DFT results

Task: estimate the PBEsol result for Lu3O (No. 193) (ε_biax = -1.6% in the (10-10) plane).
Answer: atomic volume 20.3 A^3/atom

Q: What does LAK give for HfSc2SrO6 (No. 148) (remark: doubtful)?
A: The reciprocal of the direction-averaged inverse hole effective mass is 2.933 mₑ.

Q: What does WC give for Co3Si (No. 194)?
A: The density of states within about 0.2 eV of the Fermi energy is 1.099 states/eV per atom.

Task: estimate the HSE06 result for CsTmTe2 (No. 166).
Answer: magnetization M 0.50 μB per atom

Task: estimate the SevenNet-l3i5 (machine-learned potential) result for SnIrTe (No. 14).
Answer: heat of formation -0.36 eV atom⁻¹

Task: estimate the r2SCAN result for TiMnIr6 (P-6m2).
Answer: compression modulus 288 GPa

Q: What does r2SCAN give for Mo5Mn4Ti (No. 123) (remark: doubtful)?
A: The atomic volume is 14.5 A^3/atom.

Q: What does v2-sregTM give for α-tantalum hemicarbide (ε_biax = -1.5% in the (10-10) plane)?
A: The density of states within about 0.2 eV of the Fermi energy is 0.242 states/eV per atom.

Task: estimate the PBEsol result for Li3AuCl4 (R3m).
Answer: heat of formation -1.34 eV atom⁻¹

Task: estimate the r²SCANh result for AlGa3BAs5 (No. 160).
Answer: calculated E_g^dir 0.782 eV

Q: What does HSE06 give for molybdenum monoarsenide (No. 63)?
A: The density of states within about 0.4 eV of the Fermi energy is 0.455 states/eV per atom.

Task: estimate the r²SCAN+SOC result for ZrMoN2 (No. 187) (remark: doubtful).
Answer: avg. Fermi velocity v_F 2.568 10⁵ m/s

Task: estimate the HSE06+D3(BJ) result for C2I4O2Pt2 (No. 15) (ε_biax = +1.6% in the (010) plane) (remark: doubtful).
Answer: reciprocal of the direction-averaged inverse hole effective mass 1.731 mₑ

Q: What does r2SCAN give for Zn4CuPd (No. 12)?
A: The compression modulus is 129 GPa.

Q: What does SevenNet-0 (machine-learned potential) give for ZnSe (R3m)?
A: The atomic volume is 23.7 A^3/atom.
Measurements on ZnSe (F-43m) find a volume of 22.76 Å³/atom (diffraction).

Task: estimate the PBEsol result for Zn5CoFe4 (No. 123) (fixed Fe4CoAl5 cell).
Answer: ⟨d_NN⟩ 2.452 Å and mean bond length between the Zn site and its 8 nearest neighbours 2.460 Å

Q: What does EAM (force field) give for FePdPtAu5 (Pmm2) (remark: not the ground state)?
A: The atomic volume is 15.7 A^3/atom.

Task: estimate the PET-MAD-S 1.6 (machine-learned potential) result for Zn3PbSSe3 (No. 25) (ε_[010] = +1%, uniaxial).
Answer: atomic volume 25.2 A^3/atom

Q: What does r²SCAN+D3(BJ) give for C14H6Br2O2 (No. 2) (at a pressure of 4 GPa) (remark: doubtful)?
A: The reciprocal of the direction-averaged inverse hole effective mass is 4.680 mₑ.

Task: estimate the r2SCAN result for NbIr (Pnma).
Answer: heat of formation -0.52 eV atom⁻¹

Task: estimate the PBEsol result for TaSiC2 (No. 156) (ε_biax = -0.8% in the (0001) plane).
Answer: density of states within about 0.4 eV of the Fermi energy 0.340 states/eV per atom, energy difference ΔE with respect to the unstrained lattice 2.153 meV atom⁻¹ and average in-plane stress (tensile positive) -3.410 GPa

Task: estimate the HSE06 result for Zn2Ca6N (No. 225).
Answer: heat of formation -0.31 eV atom⁻¹

Q: What does OFR2 give for Fe2CuInS4 (No. 121)?
A: The density of states within about 0.2 eV of the Fermi energy is 0.677 states/eV per atom and the largest single-site spin moment (m_max) is 2.873 μ_B.

Task: estimate the LDA result for Pb2AgCa (No. 129).
Answer: lowest zone-center optical phonon frequency (negative if imaginary) 22.85 cm⁻¹